Relaxed structures from a DFT study of Pd on Zr's site in HfZrO4 (Cmmm)

They can include metastable forms and reference structures, such as a clean host or a free molecule. Learned potentials proposed many of the starting structures, and made any amorphous part.

A periodic cell (Hf12O48PdZr11), relaxed in HSE06 with forces of up to 0.11 eV/Å left:
72
Lattice="6.855 -6.8707 0 -6.855 -6.8707 0 0 0 -9.7154" pbc="T T T"
Hf -3.428 -10.271 -9.702
O -1.334 -10.308 -9.708
O 1.332 -10.322 -9.708
Hf -6.839 -6.878 -9.692
Hf -0.018 -6.878 -9.691
O 2.088 -6.879 -9.701
O 4.764 -6.879 -9.701
Hf -3.428 -3.484 -9.706
O -1.334 -3.45 -9.708
O 1.333 -3.438 -9.708
O -4.729 -6.874 -9.636
O -2.127 -6.878 -9.64
O -0.016 -12.416 -8.088
Zr -0.002 -10.313 -8.087
O 3.426 -9.023 -8.088
O -3.43 -8.9 -8.088
O 0.015 -8.211 -8.088
Pd -3.424 -6.877 -8.089
Zr 3.427 -6.878 -8.087
O 0.013 -5.545 -8.087
O -3.427 -4.858 -8.087
O 3.427 -4.736 -8.087
Zr 0 -3.442 -8.088
O -0.014 -1.34 -8.088
Hf -3.428 -10.274 -6.472
O -1.335 -10.306 -6.467
O 1.332 -10.322 -6.467
Hf -6.84 -6.878 -6.484
O -4.729 -6.875 -6.539
O -2.127 -6.879 -6.537
Hf -0.016 -6.878 -6.484
O 2.088 -6.88 -6.473
O 4.765 -6.879 -6.474
Hf -3.428 -3.483 -6.47
O -1.334 -3.449 -6.467
O 1.333 -3.437 -6.467
O 0.026 -12.424 -4.856
Zr -0.002 -10.314 -4.851
O 3.427 -8.993 -4.866
O -0.029 -8.204 -4.857
Zr -3.429 -6.88 -4.875
Zr 3.426 -6.877 -4.856
O -0.028 -5.554 -4.856
O 3.427 -4.765 -4.864
Zr 0.001 -3.443 -4.852
O 0.028 -1.333 -4.857
O -3.429 -8.977 -4.84
O -3.427 -4.78 -4.837
O -1.335 -10.331 -3.23
O 1.333 -10.295 -3.23
Hf 3.427 -10.3 -3.23
Hf -6.844 -6.879 -3.23
O -4.754 -6.879 -3.229
O -2.102 -6.879 -3.229
Hf -0.014 -6.879 -3.229
O 2.09 -6.881 -3.23
O 4.763 -6.881 -3.23
O 1.333 -3.461 -3.23
Hf 3.427 -3.457 -3.23
O -1.333 -3.424 -3.23
O 0.026 -12.424 -1.604
Zr -0.003 -10.314 -1.608
O -3.429 -8.978 -1.621
O 3.425 -8.994 -1.593
O -0.028 -8.204 -1.603
Zr -3.428 -6.88 -1.588
Zr 3.427 -6.877 -1.604
O -0.028 -5.553 -1.604
O -3.428 -4.78 -1.623
O 3.426 -4.765 -1.597
Zr 0.001 -3.443 -1.608
O 0.028 -1.333 -1.603

A periodic cell (Hf12O48PdZr11, charge -1, net moment 1 μB), relaxed in HSE06 with forces of up to 0.13 eV/Å left:
72
Lattice="6.855 -6.8707 0 -6.855 -6.8707 0 0 0 -9.7154" pbc="T T T"
Hf -3.43 -10.265 -9.706
O -2.124 -6.872 -9.659
Hf -0.037 -6.872 -9.693
O 2.078 -6.872 -9.713
Hf -3.43 -3.479 -9.706
O -0.015 -12.409 -8.111
Zr 0.002 -10.308 -8.099
O -3.426 -8.96 -8.1
O 3.429 -8.994 -8.1
O 0.018 -8.206 -8.089
Pd -3.426 -6.872 -8.099
Zr 3.429 -6.872 -8.1
O 0.018 -5.538 -8.089
O -3.426 -4.784 -8.1
O 3.429 -4.75 -8.1
Zr 0.002 -3.436 -8.1
O -0.015 -1.335 -8.111
Hf -3.421 -10.264 -6.494
O -1.325 -10.3 -6.473
O 1.336 -10.312 -6.484
Hf -6.815 -6.872 -6.507
O -4.727 -6.872 -6.541
Hf -0.007 -6.872 -6.468
O 2.112 -6.872 -6.481
O 4.78 -6.872 -6.486
Hf -3.421 -3.48 -6.493
O -1.325 -3.444 -6.473
O 1.336 -3.432 -6.484
O -2.017 -6.872 -6.359
O 0.026 -12.416 -4.876
Zr 0.015 -10.305 -4.862
O -3.446 -8.983 -4.851
O 3.432 -8.981 -4.87
Zr -3.403 -6.872 -4.896
Zr 3.436 -6.872 -4.867
O -3.446 -4.761 -4.85
O 3.432 -4.763 -4.87
Zr 0.015 -3.439 -4.862
O 0.026 -1.328 -4.876
O 0.044 -8.211 -4.843
O 0.044 -5.533 -4.843
O -1.332 -10.308 -3.254
O -1.332 -3.436 -3.254
O 1.335 -10.307 -3.23
Hf 3.429 -10.293 -3.242
Hf -6.837 -6.872 -3.249
O -4.766 -6.872 -3.237
O -2.085 -6.872 -3.247
Hf -0.015 -6.872 -3.236
O 2.096 -6.872 -3.237
O 4.762 -6.872 -3.247
Hf 3.429 -3.451 -3.242
O 1.335 -3.438 -3.23
O -0.04 -12.404 -1.641
Zr -0.012 -10.31 -1.622
O -3.405 -8.983 -1.633
O 3.426 -8.981 -1.614
O -0.023 -8.199 -1.608
Zr -3.449 -6.872 -1.587
Zr 3.422 -6.872 -1.617
O -0.023 -5.545 -1.608
O -3.405 -4.761 -1.633
O 3.426 -4.763 -1.614
Zr -0.012 -3.434 -1.622
O -0.041 -1.34 -1.641
O -4.834 -6.872 -0.125
O -1.333 -10.303 0
O 1.328 -10.315 -0.011
Hf -6.845 -6.872 -0.015
O 4.746 -6.872 -0.003
O -1.333 -3.442 0
O 1.328 -3.43 -0.011

A periodic cell (Hf12O48PdZr11, charge -2, net moment 2 μB), relaxed in HSE06 with forces of up to 0.17 eV/Å left:
72
Lattice="6.855 -6.8707 0 -6.855 -6.8707 0 0 0 -9.7154" pbc="T T T"
Hf -3.426 -10.276 -9.699
Hf -3.426 -3.468 -9.699
O -0.018 -12.408 -8.099
Zr 0.002 -10.308 -8.1
O -3.426 -9.053 -8.1
O 3.429 -8.965 -8.1
O 0.021 -8.207 -8.1
Pd -3.426 -6.872 -8.1
Zr 3.429 -6.872 -8.1
O 0.021 -5.537 -8.1
O 3.429 -4.779 -8.1
O -3.426 -4.691 -8.1
Zr 0.002 -3.437 -8.099
O -0.018 -1.336 -8.099
Hf -3.426 -10.276 -6.5
O -1.326 -10.306 -6.477
O 1.329 -10.308 -6.477
Hf -6.828 -6.872 -6.476
Hf -0.025 -6.872 -6.482
O 2.1 -6.872 -6.479
O 4.758 -6.872 -6.479
Hf -3.426 -3.468 -6.5
O -1.326 -3.438 -6.477
O 1.328 -3.436 -6.477
O -4.836 -6.872 -6.356
O -2.016 -6.872 -6.353
O -0.041 -12.402 -4.85
Zr 0.003 -10.307 -4.861
O -3.427 -8.995 -4.854
O 3.428 -8.973 -4.856
Zr -3.427 -6.872 -4.909
Zr 3.429 -6.872 -4.865
O 3.428 -4.771 -4.856
O -3.427 -4.749 -4.854
Zr 0.003 -3.437 -4.861
O -0.041 -1.342 -4.85
O 0.045 -8.212 -4.849
O 0.045 -5.532 -4.849
O -1.331 -10.29 -3.243
O 1.334 -10.324 -3.241
Hf 3.429 -10.297 -3.242
Hf -6.831 -6.872 -3.241
O -4.777 -6.872 -3.242
O -2.074 -6.872 -3.242
Hf -0.02 -6.872 -3.243
O 2.098 -6.872 -3.241
O 4.76 -6.872 -3.243
O -1.331 -3.454 -3.243
O 1.334 -3.42 -3.241
Hf 3.429 -3.447 -3.242
O -0.042 -12.403 -1.635
Zr 0 -10.309 -1.623
O -3.424 -8.995 -1.63
O 3.43 -8.974 -1.628
O 0.044 -8.213 -1.634
Zr -3.425 -6.872 -1.576
Zr 3.43 -6.872 -1.619
O 0.044 -5.531 -1.634
O 3.43 -4.77 -1.628
O -3.425 -4.749 -1.63
Zr 0 -3.436 -1.623
O -0.042 -1.341 -1.635
O -4.835 -6.872 -0.131
O -2.016 -6.872 -0.128
O -1.325 -10.307 -0.006
O 1.329 -10.308 -0.007
Hf -6.827 -6.872 -0.002
Hf -0.023 -6.872 -0.008
O 2.101 -6.872 -0.005
O 4.758 -6.872 -0.004
O -1.325 -3.438 -0.006
O 1.329 -3.436 -0.007

A periodic cell (Hf12O48PdZr11, charge -3, net moment 1 μB), relaxed in HSE06 with forces of up to 0.13 eV/Å left:
72
Lattice="6.855 -6.8707 0 -6.855 -6.8707 0 0 0 -9.7154" pbc="T T T"
Hf -3.431 -10.271 -9.697
O -1.329 -10.296 -9.714
Hf -3.431 -3.473 -9.697
O -1.328 -3.448 -9.714
O -0.031 -12.406 -8.105
Zr 0.002 -10.307 -8.101
O -3.426 -9.077 -8.1
O 3.429 -8.958 -8.1
O 0.034 -8.209 -8.094
Pd -3.426 -6.872 -8.101
Zr 3.429 -6.872 -8.1
O 0.034 -5.535 -8.094
O 3.429 -4.786 -8.1
O -3.426 -4.667 -8.1
Zr 0.001 -3.437 -8.1
O -0.03 -1.338 -8.105
Hf -3.421 -10.271 -6.503
O -1.319 -10.294 -6.472
O 1.331 -10.319 -6.485
Hf -6.827 -6.872 -6.478
Hf 0.024 -6.872 -6.472
O 2.132 -6.872 -6.474
O 4.758 -6.872 -6.478
Hf -3.421 -3.473 -6.503
O -1.32 -3.45 -6.472
O 1.331 -3.425 -6.485
O -4.867 -6.872 -6.313
O -1.872 -6.872 -6.108
Zr 0.016 -10.303 -4.858
O -3.445 -9.004 -4.855
O 3.431 -8.974 -4.852
Zr -3.431 -6.872 -4.917
Zr 3.441 -6.872 -4.852
O 3.431 -4.77 -4.852
O -3.445 -4.74 -4.855
Zr 0.016 -3.441 -4.858
O -0.06 -12.399 -4.848
O 0.136 -8.23 -4.829
O 0.136 -5.514 -4.829
O -0.059 -1.345 -4.848
O -1.332 -10.262 -3.256
O -4.789 -6.872 -3.252
O -1.332 -3.482 -3.256
O 1.335 -10.353 -3.228
Hf 3.429 -10.3 -3.241
Hf -6.821 -6.872 -3.235
O -2.063 -6.872 -3.232
Hf -0.031 -6.872 -3.248
O 2.102 -6.872 -3.237
O 4.756 -6.872 -3.247
O 1.335 -3.392 -3.228
Hf 3.429 -3.445 -3.241
O -0.133 -12.384 -1.655
O -0.133 -1.36 -1.655
Zr -0.013 -10.311 -1.625
O -3.407 -9.003 -1.629
O 3.427 -8.973 -1.632
O 0.063 -8.216 -1.635
Zr -3.42 -6.872 -1.567
Zr 3.417 -6.872 -1.631
O 0.063 -5.529 -1.635
O 3.427 -4.771 -1.632
O -3.407 -4.741 -1.629
Zr -0.013 -3.433 -1.625
O -4.98 -6.872 -0.377
O -1.985 -6.872 -0.171
O 1.323 -10.321 -0.012
Hf -0.025 -6.872 -0.006
O 2.1 -6.872 -0.006
O 4.726 -6.872 -0.01
Hf 6.834 -6.872 -0.013
O 1.323 -3.423 -0.011

A periodic cell (Hf12O48PdZr11, charge -4), relaxed in HSE06 with forces of up to 0.23 eV/Å left:
72
Lattice="6.855 -6.8707 0 -6.855 -6.8707 0 0 0 -9.7154" pbc="T T T"
O 1.336 -10.322 -9.699
O 2.116 -6.865 -9.704
Hf -3.417 -3.531 -9.665
O 1.338 -3.446 -9.698
O -3.27 -9.114 -8.26
O -0.062 -12.4 -8.114
Zr -0.025 -10.31 -8.102
O 3.447 -8.969 -8.087
O 0.02 -8.211 -8.109
Zr 3.461 -6.881 -8.094
O 0.023 -5.541 -8.096
O 3.436 -4.79 -8.065
O -3.388 -4.675 -8.085
Zr -0.036 -3.444 -8.1
O -0.143 -1.358 -8.129
Pd -4.219 -7.535 -7.461
O 1.307 -10.304 -6.477
O -1.338 -10.248 -6.479
Hf -3.457 -10.128 -6.526
Hf -6.813 -6.873 -6.491
Hf 0.005 -6.885 -6.476
O 2.137 -6.884 -6.476
O 4.78 -6.873 -6.468
Hf -3.449 -3.531 -6.495
O 1.319 -3.456 -6.497
O -1.322 -3.442 -6.459
O -1.889 -6.807 -6.169
O -4.971 -6.248 -6.108
Zr -0.022 -10.324 -4.86
O 3.429 -8.964 -4.851
Zr -3.429 -6.864 -4.929
Zr 3.446 -6.854 -4.861
O 3.439 -4.747 -4.89
Zr 0.006 -3.458 -4.859
O 0.035 -1.344 -4.879
O -0.215 -12.389 -4.802
O -3.391 -8.986 -4.778
O 0.094 -8.231 -4.829
O 0.131 -5.521 -4.825
O -3.294 -4.712 -4.793
O 1.352 -10.361 -3.267
Hf -6.813 -6.869 -3.251
O 2.108 -6.878 -3.252
Hf 3.447 -3.468 -3.259
O -1.314 -10.265 -3.214
O -4.791 -6.867 -3.232
O -2.056 -6.877 -3.227
Hf -0.039 -6.883 -3.245
O 4.764 -6.929 -3.23
Hf -3.404 -3.416 -3.236
O -1.301 -3.429 -3.227
O 1.351 -3.412 -3.249
O 3.433 -4.822 -1.675
O -0.045 -12.403 -1.65
Zr 0.052 -10.311 -1.63
O -3.439 -9.043 -1.624
O 3.423 -8.987 -1.6
O 0.115 -8.226 -1.636
Zr 3.409 -6.926 -1.626
O 0.103 -5.523 -1.649
O -3.437 -4.755 -1.631
Zr 0.045 -3.436 -1.625
O -0.059 -1.352 -1.635
Zr -3.431 -6.908 -1.528
O -4.878 -6.889 -0.169
O -1.95 -6.86 -0.245
O -1.3 -10.358 -0.047
Hf -6.827 -6.871 -0.015
Hf -0.029 -6.865 -0.006
O 4.749 -6.85 -0.026
O -1.313 -3.474 -0.032
Hf 3.451 -3.532 -0.024

A periodic cell (Hf12O48PdZr11, charge +2), relaxed in DD-RSH-CAM with forces of up to 0.41 eV/Å left:
72
Lattice="6.855 -6.8707 0 -6.855 -6.8707 0 0 0 -9.7154" pbc="T T T"
O -1.365 -10.271 -9.689
O 1.332 -10.293 -9.704
Hf -0.007 -6.852 -9.692
O 4.715 -6.865 -9.702
Hf 6.684 -6.912 -9.691
O 2.096 -6.849 -9.714
Hf -3.417 -3.427 -9.7
O -1.328 -3.407 -9.711
O -2.122 -6.745 -9.627
O -4.591 -7.364 -9.457
O -4.004 -8.42 -8.736
O 0.028 -12.42 -8.137
Zr 0.008 -10.293 -8.09
O 3.414 -8.972 -8.071
O 0.016 -8.184 -8.087
Zr 3.361 -6.891 -8.067
Pd -3.362 -6.686 -8.069
O 0.048 -5.53 -8.082
O -3.352 -4.743 -8.054
O 3.419 -4.652 -8.106
Zr 0.006 -3.439 -8.092
O -0.044 -1.328 -8.079
O -4.689 -6.781 -6.569
O -1.367 -10.291 -6.49
O 1.327 -10.306 -6.466
Hf -6.827 -6.845 -6.492
O -2.106 -6.787 -6.546
Hf 0.01 -6.849 -6.477
O 4.766 -6.825 -6.49
O -1.315 -3.42 -6.46
O 1.367 -3.414 -6.481
O 2.121 -6.843 -6.445
Hf -3.417 -3.45 -6.44
Hf 3.423 -3.641 -6.32
O 0.035 -12.41 -4.85
O -3.421 -9.004 -4.902
O -0.016 -8.189 -4.87
Zr -3.453 -6.875 -4.929
O 0.015 -5.532 -4.851
Zr 0 -3.416 -4.852
O 0.058 -1.296 -4.864
Zr 0.004 -10.295 -4.848
O 3.443 -9.007 -4.827
Zr 3.509 -6.964 -4.837
O -3.431 -4.781 -4.837
O 3.437 -4.816 -4.791
O -2.068 -6.881 -3.281
O -1.33 -10.321 -3.229
O 1.324 -10.292 -3.222
Hf -3.426 -10.248 -3.227
Hf -6.792 -6.859 -3.218
O -4.689 -6.882 -3.22
Hf 0.053 -6.869 -3.25
O 2.124 -6.907 -3.245
O 4.788 -6.889 -3.207
Hf -3.434 -3.486 -3.215
O -1.337 -3.435 -3.241
O 1.34 -3.421 -3.231
Zr -3.238 -6.878 -1.7
O 0.071 -12.433 -1.553
Zr -0.002 -10.297 -1.604
O -3.384 -8.969 -1.646
O 3.433 -9 -1.604
O -0.042 -8.184 -1.602
Zr 3.398 -6.925 -1.64
O -0.03 -5.553 -1.629
O -3.46 -4.805 -1.575
O 3.421 -4.771 -1.649
Zr -0.013 -3.445 -1.622
O 0.028 -1.321 -1.595
Hf 3.407 -3.53 -0.113
O 1.324 -3.488 -0.025

A periodic cell (Hf12O48PdZr11, charge +1, net moment 1 μB), relaxed in DD-RSH-CAM with forces of up to 0.19 eV/Å left:
72
Lattice="6.855 -6.8707 0 -6.855 -6.8707 0 0 0 -9.7154" pbc="T T T"
Hf -3.427 -10.277 -9.712
O -1.328 -10.314 -9.706
O 1.329 -10.33 -9.711
Hf -0.005 -6.878 -9.694
O 4.758 -6.879 -9.681
Hf -3.427 -3.48 -9.712
O -1.328 -3.443 -9.706
O 1.329 -3.427 -9.711
Hf 0.007 -0.008 -9.683
O -4.719 -6.879 -9.621
O -2.135 -6.879 -9.617
O -0.011 -12.426 -8.067
Zr 0.007 -10.307 -8.09
O 3.414 -9.021 -8.092
O -3.424 -8.892 -8.088
O 0.025 -8.206 -8.089
Pd -3.394 -6.879 -8.12
Zr 3.354 -6.878 -8.111
O 0.025 -5.551 -8.089
O -3.424 -4.865 -8.088
O 3.414 -4.736 -8.092
Zr 0.007 -3.45 -8.09
O -0.011 -1.331 -8.067
O -4.715 -6.879 -6.619
O -2.144 -6.879 -6.551
Hf -3.42 -10.291 -6.474
O -1.327 -10.313 -6.469
O 1.336 -10.324 -6.469
Hf -0.025 -6.878 -6.486
O 2.074 -6.878 -6.463
O 4.697 -6.879 -6.478
Hf 6.68 -6.879 -6.477
Hf -3.42 -3.466 -6.474
O -1.327 -3.444 -6.469
O 1.336 -3.433 -6.469
O 0.03 -12.433 -4.876
Zr 0.004 -10.309 -4.854
O -3.443 -8.953 -4.863
O 3.422 -8.997 -4.862
O -3.443 -4.804 -4.863
O 3.422 -4.76 -4.862
Zr 0.004 -3.448 -4.854
O 0.03 -1.324 -4.876
O -0.045 -8.195 -4.85
Zr -3.273 -6.879 -4.766
Zr 3.383 -6.878 -4.832
O -0.045 -5.562 -4.85
O -1.331 -10.328 -3.237
O 1.328 -10.305 -3.232
Hf 3.425 -10.302 -3.23
Hf -6.821 -6.879 -3.236
O -4.717 -6.879 -3.238
O -2.081 -6.879 -3.183
Hf 0.031 -6.879 -3.213
O 2.106 -6.879 -3.211
O 4.771 -6.879 -3.246
O 1.328 -3.453 -3.232
Hf 3.425 -3.455 -3.23
O -1.331 -3.429 -3.237
O 0.033 -12.435 -1.603
Zr -0.004 -10.315 -1.609
O -3.427 -8.974 -1.621
O 3.437 -8.998 -1.606
O -0.025 -8.202 -1.599
Zr -3.468 -6.879 -1.551
Zr 3.479 -6.878 -1.606
O -0.025 -5.555 -1.599
O -3.427 -4.784 -1.622
O 3.437 -4.759 -1.606
Zr -0.004 -3.442 -1.609
O 0.033 -1.323 -1.603
O 2.092 -6.878 -0.014

A periodic cell (Hf12O48PdZr11), relaxed in DD-RSH-CAM with forces of up to 0.13 eV/Å left:
72
Lattice="6.855 -6.8707 0 -6.855 -6.8707 0 0 0 -9.7154" pbc="T T T"
Hf -3.428 -10.269 -9.701
O -1.33 -10.305 -9.708
O 1.328 -10.325 -9.707
Hf -6.839 -6.878 -9.69
Hf -0.019 -6.878 -9.689
O 2.093 -6.879 -9.702
O 4.759 -6.879 -9.701
Hf -3.428 -3.485 -9.705
O -1.329 -3.452 -9.707
O 1.329 -3.435 -9.708
O -4.722 -6.875 -9.631
O -2.135 -6.878 -9.635
O -0.017 -12.418 -8.088
Zr -0.002 -10.313 -8.087
O 3.426 -9.027 -8.088
O -3.43 -8.895 -8.088
O 0.015 -8.21 -8.087
Pd -3.424 -6.877 -8.089
Zr 3.427 -6.878 -8.087
O 0.014 -5.547 -8.087
O -3.428 -4.863 -8.086
O 3.427 -4.733 -8.088
Zr 0 -3.443 -8.087
O -0.015 -1.338 -8.088
Hf -3.428 -10.273 -6.474
O -1.33 -10.304 -6.467
O 1.328 -10.324 -6.467
Hf -6.839 -6.878 -6.485
O -4.721 -6.875 -6.544
O -2.134 -6.879 -6.541
Hf -0.017 -6.878 -6.485
O 2.093 -6.879 -6.473
O 4.76 -6.879 -6.474
Hf -3.428 -3.484 -6.471
O -1.329 -3.452 -6.468
O 1.329 -3.434 -6.468
O 0.025 -12.427 -4.857
Zr -0.002 -10.314 -4.852
O 3.427 -8.997 -4.865
O -0.027 -8.201 -4.857
Zr -3.429 -6.88 -4.877
Zr 3.426 -6.877 -4.856
O -0.027 -5.556 -4.857
O 3.427 -4.761 -4.864
Zr 0.001 -3.443 -4.852
O 0.026 -1.331 -4.858
O -3.429 -8.978 -4.842
O -3.427 -4.78 -4.839
O -1.33 -10.329 -3.23
O 1.328 -10.297 -3.23
Hf 3.427 -10.303 -3.23
Hf -6.844 -6.879 -3.23
O -4.749 -6.878 -3.229
O -2.107 -6.879 -3.229
Hf -0.014 -6.879 -3.229
O 2.096 -6.88 -3.23
O 4.757 -6.881 -3.23
O 1.328 -3.459 -3.23
Hf 3.427 -3.454 -3.23
O -1.329 -3.426 -3.23
O 0.025 -12.427 -1.603
Zr -0.003 -10.314 -1.608
O -3.429 -8.979 -1.619
O 3.426 -8.998 -1.594
O -0.026 -8.201 -1.602
Zr -3.428 -6.88 -1.586
Zr 3.427 -6.877 -1.604
O -0.027 -5.556 -1.603
O -3.428 -4.78 -1.621
O 3.426 -4.761 -1.597
Zr 0.001 -3.443 -1.607
O 0.026 -1.33 -1.603

A periodic cell (Hf12O48PdZr11, charge -1, net moment 1 μB), relaxed in DD-RSH-CAM with forces of up to 0.20 eV/Å left:
72
Lattice="6.855 -6.8707 0 -6.855 -6.8707 0 0 0 -9.7154" pbc="T T T"
Hf -3.431 -10.265 -9.705
O -2.136 -6.872 -9.657
Hf -0.04 -6.872 -9.69
O 2.082 -6.872 -9.713
Hf -3.43 -3.479 -9.705
O -0.014 -12.411 -8.112
Zr 0.002 -10.308 -8.099
O -3.426 -8.965 -8.1
O 3.429 -8.995 -8.1
O 0.017 -8.204 -8.088
Pd -3.426 -6.872 -8.099
Zr 3.429 -6.872 -8.1
O 0.017 -5.54 -8.088
O -3.426 -4.779 -8.1
O 3.429 -4.749 -8.1
Zr 0.002 -3.436 -8.1
O -0.014 -1.333 -8.112
Hf -3.421 -10.265 -6.495
O -1.32 -10.3 -6.473
O 1.331 -10.313 -6.484
Hf -6.811 -6.872 -6.509
O -4.716 -6.872 -6.543
Hf -0.01 -6.872 -6.465
O 2.115 -6.872 -6.481
O 4.776 -6.872 -6.486
Hf -3.421 -3.479 -6.495
O -1.32 -3.444 -6.473
O 1.331 -3.431 -6.484
O -2.019 -6.872 -6.356
O 0.026 -12.419 -4.878
Zr 0.014 -10.305 -4.862
O -3.444 -8.986 -4.852
O 3.432 -8.984 -4.869
Zr -3.396 -6.872 -4.896
Zr 3.435 -6.872 -4.868
O -3.444 -4.758 -4.852
O 3.432 -4.76 -4.869
Zr 0.015 -3.439 -4.862
O 0.026 -1.325 -4.878
O 0.043 -8.21 -4.841
O 0.043 -5.534 -4.841
O -1.327 -10.308 -3.254
O -1.327 -3.436 -3.254
O 1.33 -10.307 -3.231
Hf 3.429 -10.295 -3.242
Hf -6.837 -6.872 -3.249
O -4.763 -6.872 -3.241
O -2.089 -6.872 -3.243
Hf -0.015 -6.872 -3.236
O 2.101 -6.872 -3.236
O 4.757 -6.872 -3.248
O 1.33 -3.438 -3.23
Hf 3.429 -3.449 -3.242
O -0.04 -12.405 -1.643
Zr -0.011 -10.31 -1.622
O -3.407 -8.986 -1.632
O 3.426 -8.984 -1.615
O -0.023 -8.196 -1.607
Zr -3.456 -6.872 -1.588
Zr 3.423 -6.872 -1.616
O -0.023 -5.548 -1.607
O -3.407 -4.758 -1.632
O 3.426 -4.76 -1.615
Zr -0.011 -3.434 -1.622
O -0.04 -1.339 -1.643
O -4.832 -6.872 -0.128
O -1.328 -10.301 0
O 1.323 -10.314 -0.011
Hf -6.841 -6.872 -0.018
O 4.743 -6.872 -0.003
O -1.328 -3.443 0
O 1.323 -3.43 -0.011

A periodic cell (Hf12O48PdZr11, charge -2, net moment 2 μB), relaxed in DD-RSH-CAM:
72
Lattice="6.855 -6.8707 0 -6.855 -6.8707 0 0 0 -9.7154" pbc="T T T"
Hf -3.426 -10.287 -9.702
Hf -3.426 -3.457 -9.702
O -0.01 -12.409 -8.1
Zr 0.002 -10.307 -8.1
O -3.426 -9.071 -8.1
O 3.429 -8.963 -8.1
O 0.013 -8.206 -8.099
Pd -3.426 -6.872 -8.1
Zr 3.429 -6.872 -8.1
O 0.014 -5.538 -8.099
O 3.429 -4.782 -8.1
O -3.426 -4.673 -8.1
Zr 0.001 -3.437 -8.1
O -0.01 -1.335 -8.1
Hf -3.425 -10.287 -6.497
O -1.32 -10.306 -6.477
O 1.324 -10.309 -6.477
Hf -6.832 -6.872 -6.478
Hf -0.02 -6.872 -6.481
O 2.108 -6.872 -6.477
O 4.75 -6.872 -6.477
Hf -3.425 -3.457 -6.497
O -1.321 -3.438 -6.477
O 1.323 -3.435 -6.477
O -4.835 -6.872 -6.347
O -2.016 -6.872 -6.346
O -0.037 -12.405 -4.851
Zr 0.002 -10.307 -4.86
O -3.427 -8.998 -4.857
O 3.429 -8.974 -4.851
O 0.041 -8.21 -4.85
Zr -3.426 -6.872 -4.905
Zr 3.428 -6.872 -4.861
O 0.041 -5.534 -4.85
O 3.429 -4.77 -4.851
O -3.427 -4.746 -4.857
Zr 0.002 -3.437 -4.86
O -0.037 -1.339 -4.851
O -1.327 -10.29 -3.242
O 1.33 -10.325 -3.242
Hf 3.429 -10.297 -3.242
Hf -6.836 -6.872 -3.24
O -4.775 -6.872 -3.242
O -2.077 -6.872 -3.242
Hf -0.016 -6.872 -3.244
O 2.101 -6.872 -3.242
O 4.757 -6.872 -3.242
O -1.327 -3.454 -3.242
O 1.33 -3.419 -3.242
Hf 3.429 -3.447 -3.242
O -0.038 -12.404 -1.634
Zr 0.001 -10.308 -1.624
O -3.425 -8.998 -1.627
O 3.43 -8.974 -1.632
O 0.04 -8.21 -1.633
Zr -3.425 -6.872 -1.579
Zr 3.43 -6.872 -1.623
O 0.041 -5.534 -1.633
O 3.429 -4.77 -1.632
O -3.425 -4.746 -1.627
Zr 0.001 -3.436 -1.624
O -0.038 -1.34 -1.634
O -4.835 -6.872 -0.138
O -2.016 -6.872 -0.137
O -1.32 -10.306 -0.007
O 1.324 -10.309 -0.007
Hf -6.832 -6.872 -0.004
Hf -0.019 -6.872 -0.006
O 2.108 -6.872 -0.007
O 4.75 -6.872 -0.007
O -1.32 -3.438 -0.007
O 1.324 -3.436 -0.007

A periodic cell (Hf12O48PdZr11, charge -3, net moment 1 μB), relaxed in DD-RSH-CAM with forces of up to 0.17 eV/Å left:
72
Lattice="6.855 -6.8707 0 -6.855 -6.8707 0 0 0 -9.7154" pbc="T T T"
Hf -3.43 -10.282 -9.697
Hf -3.43 -3.461 -9.697
O -0.022 -12.406 -8.104
Zr 0.002 -10.307 -8.099
O -3.426 -9.103 -8.099
O 3.429 -8.951 -8.1
O 0.025 -8.208 -8.096
Pd -3.425 -6.872 -8.1
Zr 3.429 -6.872 -8.099
O 0.025 -5.536 -8.095
O 3.429 -4.793 -8.1
O -3.426 -4.641 -8.1
Zr 0.002 -3.437 -8.099
O -0.022 -1.338 -8.104
Hf -3.422 -10.283 -6.502
O -1.316 -10.298 -6.473
O 1.326 -10.314 -6.484
Hf -6.83 -6.872 -6.476
Hf 0.024 -6.872 -6.473
O 2.134 -6.872 -6.473
O 4.751 -6.872 -6.477
Hf -3.422 -3.461 -6.502
O -1.316 -3.446 -6.473
O 1.326 -3.43 -6.484
O -4.874 -6.872 -6.285
O -1.875 -6.872 -6.103
Zr 0.014 -10.304 -4.859
O -3.44 -9.009 -4.858
Zr -3.43 -6.872 -4.918
Zr 3.441 -6.872 -4.855
O -3.44 -4.735 -4.858
Zr 0.014 -3.44 -4.859
O -0.06 -12.4 -4.847
O 3.43 -8.972 -4.847
O 0.127 -8.228 -4.828
O 0.127 -5.517 -4.829
O 3.43 -4.772 -4.847
O -0.06 -1.344 -4.847
O -1.327 -10.264 -3.254
O -4.781 -6.872 -3.252
O -1.327 -3.48 -3.254
O 1.331 -10.351 -3.231
Hf 3.429 -10.301 -3.243
Hf -6.823 -6.872 -3.239
O -2.071 -6.872 -3.231
Hf -0.028 -6.872 -3.246
O 2.109 -6.872 -3.238
O 4.749 -6.872 -3.246
O 1.331 -3.393 -3.23
Hf 3.429 -3.443 -3.243
O -0.125 -12.388 -1.655
O -0.125 -1.356 -1.655
Zr -0.011 -10.312 -1.626
O -3.411 -9.01 -1.626
O 3.428 -8.973 -1.637
O 0.064 -8.215 -1.637
Zr -3.422 -6.872 -1.566
Zr 3.417 -6.872 -1.63
O 0.063 -5.529 -1.637
O 3.428 -4.771 -1.637
O -3.412 -4.735 -1.626
Zr -0.01 -3.432 -1.626
O -4.977 -6.872 -0.381
O -1.977 -6.872 -0.2
O -1.322 -10.301 0
O 1.319 -10.317 -0.011
Hf -0.021 -6.872 -0.008
O 2.108 -6.872 -0.007
O 4.723 -6.872 -0.011
Hf 6.835 -6.872 -0.009
O -1.322 -3.443 0
O 1.319 -3.427 -0.011
